| Formula | Symmetry | System | Method | Volume [Å³ per atom] | observed |
|---|---|---|---|---|---|
| Fe3NiN | Pm-3m | - | PET-OMat-S (machine-learned potential) | 10.7 | - |
| AuCu3-type YSn3 | - | -1.2% uniaxial strain along [111] | CHGNet 0.3.0 (machine-learned potential) | 26.2 | - |
| ScBi2TiO6 | R3 | -4.5% biaxial strain in the (0001) plane | PBE | 13.1 | - |
| LuTaO4 (lutetium orthotantalate) | Cmmm | - | PBEsol | 12.8 | LuTaO4 (P2/c): volume = 11.92 Å³/atom (diffraction) |
| fcc palladium | - | - | PBE | 15.5 | volume = 14.71 Å³/atom (diffraction) |
| ordered Cd0.25Hg0.5Zn0.25Te | Pmm2 | -1.2% uniaxial strain along [001] | rev-vdW-DF2 | 34.6 | - |
| sinoite (disilicon dinitride oxide) | - | -1% uniaxial strain along [100] | PET-OMat-S (machine-learned potential) | 12.1 | unstrained Si2N2O (Cmc21): volume = 11.82 Å³/atom (diffraction) |
| ZrGe2SiO8 | Cmmm | +0.8% biaxial strain in the (001) plane | PBEsol | 9.9 | - |
| HfZrMo4N6 | P312 | +1% biaxial strain in the (0001) plane | PET-OMAD-S (machine-learned potential) | 10.6 | - |
| PtAgIr3 | R3m | - | PET-OMAD-S (machine-learned potential) | 14.7 | - |
| BaHfGe2Cl | Cc | - | PET-MAD-S 1.6 (machine-learned potential) | 25.7 | - |
| rock-salt indium monophosphide | Fm-3m | - | PET-OMat-S (machine-learned potential) | 21.2 | InP (F-43m): volume = 25.03 Å³/atom (diffraction) |
| ordered In0.25Ga0.75Te | P3m1 | -1.6% biaxial strain in the (0001) plane | PBE+D3(BJ) | 30.4 | - |
| CdS | R3m | - | PBEsol | 24.4 | CdS (F-43m): volume = 24.81 Å³/atom (diffraction) |
| ZrCl4 (zirconium chloride) | P2/c | at 2 GPa | PET-MAD-S 1.6+D3(BJ) (machine-learned potential) | 24.6 | ZrCl4 (P2/c) at ambient pressure: volume = 27.82 Å³/atom (diffraction) |
| FePt2Ni | P4/mmm | - | PET-OMat-S (machine-learned potential) | 13.2 | - |
| ordered AgCl0.5Br0.5 | R-3m | -1.5% biaxial strain in the (0001) plane | GFN1-xTB (tight binding) | 23.3 | - |
| GaAlB2N4 | P3m1 | - | PBE+D3(BJ) | 9.6 | - |
| ordered BaZr0.5Ti0.5O3 | Pmm2 | -0.75% uniaxial strain along [001] | PET-MAD-S 1.6 (machine-learned potential) | 13.9 | - |
| CoNiSi4 | P4/mmm | +1% biaxial strain in the (001) plane | SevenNet-0 (machine-learned potential) | 13.1 | - |
| ordered MgS0.5Se0.5 | P-4m2 | - | PBE+D4 | 24.7 | - |
| BaSrZr2O6 | P4/mmm | - | TPSS | 14.7 | - |
| Co3NiSi8 | C2/m | -0.5% uniaxial strain along [010] | PET-OMAD-S (machine-learned potential) | 12.5 | - |
| ordered Sc0.5Al0.5N | P3m1 | - | PBE | 12.6 | - |